Calculated properties

DFT-PBEsol predicts that Y2FeO4 (I4/mmm) has a volumetric mass density of 6.103 g/cm3, a mean nearest-neighbor separation of 2.018 Å, a unit-cell edge length a of 3.660 Å, a c of 12.09 Å and an average nearest-neighbor distance at the 9-coordinate Y site of 2.517 Å.
SevenNet-l3i5 (machine-learned potential) predicts that Nb2Ti3Cu4 (P-3m1) has a bulk modulus B<sub>0</sub> of 150 GPa.
r²SCAN+D3(BJ) gives C<sub>5</sub>H<sub>12</sub>N<sub>2</sub>S (P2<sub>1</sub>/c) (at 0.5 GPa) (remark: doubtful) an effective mass of electrons of 3.19 m₀.
DFT-PBEsol predicts that B-type gadolinia has a V/N of 14 Å³/atom. In experiments on Gd2O3 (Ia-3), the volume is 15.70 Å³/atom (diffraction).